At the PBEsol level, Fe<sub>5</sub>CoNi<sub>2</sub>B<sub>8</sub> (iron cobalt nickel boride) [Pm] (-1% uniaxial strain parallel to [100]) shows a volume of 7.7 Å³/atom.
According to PBE, PbSb (lead antimonide) [P4/mmm] has a volume of 32.2 Å³/atom.
According to PBE, the Ag-Co-Ni compound AgCo<sub>2</sub>Ni [I4/mmm] has a volume of 12.6 Å³/atom.
At the PBEsol level, ZrMoN<sub>2</sub> (zirconium molybdenum nitride) [P-6m2] ((0001) in-plane biaxial strain of -0.75%) shows a volume of 10.7 Å³/atom.
At the r2SCAN level, the W-Mo-Al compound WMoAl<sub>10</sub> [P312] shows a volume of 15.1 Å³/atom.
According to PET-OMAD-S (machine-learned potential), LaCu<sub>2</sub>Si<sub>2</sub> (lanthanum copper silicide) [I4/mmm] (+4.5% uniaxial strain parallel to [110]) has a volume of 16.8 Å³/atom.
According to AM05, ZrTi<sub>3</sub>O<sub>8</sub> (zirconium titanium oxide) [P2] (at a pressure of 15 GPa) has a volume of 9.5 Å³/atom.
According to r2SCAN, HfZr3S8 [P1] has a volume of 20.5 Å³/atom.
According to PBE, Cr<sub>5</sub>Te<sub>8</sub> (chromium telluride) [P-3m1] ((0001) in-plane biaxial strain of -1%) has a volume of 25.4 Å³/atom.
At the MACE-MPA-0 (machine-learned potential) level, La<sub>5</sub>YO<sub>9</sub> (lanthanum yttrium oxide) [P3m1] ((11-20) in-plane biaxial strain of +1.5%) shows a volume of 16.3 Å³/atom.
At the SCAN level, PbZnTe<sub>2</sub> (lead zinc telluride) [P-4m2] shows a volume of 36.5 Å³/atom.
According to SevenNet-0+D3(BJ) (machine-learned potential), rhombohedral InSe has a volume of 29.8 Å³/atom.
According to PET-OMat-S (machine-learned potential), Si<sub>2</sub>GeC [Cm] (at a pressure of 4 GPa) has a volume of 14.9 Å³/atom.
According to PBE, BaNi2AsSb [I4mm] (+1.5% uniaxial strain along [001]) has a volume of 21.8 Å³/atom.
According to rVV10, SnGeTe<sub>2</sub> [Pmn2<sub>1</sub>] ((010) in-plane biaxial strain of -0.8%) has a volume of 31.6 Å³/atom.
At the rev-vdW-DF2 level, Cd<sub>2</sub>Sn<sub>2</sub>SeTe<sub>3</sub> [Pmm2] shows a volume of 28.9 Å³/atom.
According to LDA, MgSnN<sub>2</sub> (magnesium tin nitride) [R3m] has a volume of 13.7 Å³/atom.
According to r2SCAN, Al2PAs [P3m1] (+0.75% biaxial strain in the (0001) plane) has a volume of 21.9 Å³/atom.
At the rigid-ion Morse (force field) level, MgZn3O4 [Amm2] (-1.2% uniaxial strain along [010]) shows a volume of 11.7 Å³/atom.
According to GFN1-xTB (tight binding), SnSi<sub>3</sub>Ge<sub>4</sub> [Amm2] (+1.2% uniaxial strain parallel to [010]) has a volume of 24.2 Å³/atom.
At the PBE+D3(BJ) level, SnSe2 [Ibam] shows a volume of 31.4 Å³/atom. In experiments on SnSe2 (P-3m1), the volume is 25.73 Å³/atom (diffraction).
According to PET-MAD-S 1.6 (machine-learned potential), SnSi<sub>3</sub>C<sub>2</sub>Ge<sub>2</sub> [P3m1] ((0001) in-plane biaxial strain of +2%) has a volume of 17.4 Å³/atom.
At the r2SCAN level, TaNb<sub>2</sub>Sb<sub>3</sub> (tantalum niobium antimonide) [Cm] shows a volume of 21.2 Å³/atom.
According to PBE, Hf<sub>4</sub>ZrNbN<sub>6</sub> (hafnium zirconium niobium nitride) [P3m1] has a volume of 11.6 Å³/atom.
At the r2SCAN+rVV10 level, Sn₃SSeTe [P3m1] shows a volume of 27.7 Å³/atom.
According to rev-vdW-DF2, hexagonal-diamond Ge has a volume of 23.9 Å³/atom. In the lab, Ge (Fd-3m) shows a volume of 22.64 Å³/atom (298 K, diffraction).
According to LDA, HfVTiO<sub>6</sub> (hafnium vanadium titanium oxide) [P3m1] (at a pressure of 15 GPa) has a volume of 8.8 Å³/atom.
According to PET-MAD-S 1.6 (machine-learned potential), YSc2Ga2N5 [I4mm] has a volume of 11.6 Å³/atom.
At the EAM (force field) level, tetrataenite (FeNi) (at a pressure of 10 GPa) shows a volume of 10.0 Å³/atom. In experiments on FeNi (P4/mmm) at ambient pressure, the volume is 11.49 Å³/atom (diffraction).
According to revPBE+D3(BJ), GaAs (gallium arsenide) [P6<sub>3</sub>/mmc] has a volume of 18.6 Å³/atom. In experiments on GaAs (F-43m), the volume is 22.59 Å³/atom (diffraction).
At the SevenNet-l3i5 (machine-learned potential) level, CdZn3SSe3 [R3m] (-1% uniaxial strain along [1-100]) shows a volume of 24.2 Å³/atom.
At the r2SCAN level, Si [C2/m] shows a volume of 21.0 Å³/atom. Measurements on Si (Fd-3m) find a volume of 20.02 Å³/atom (diffraction).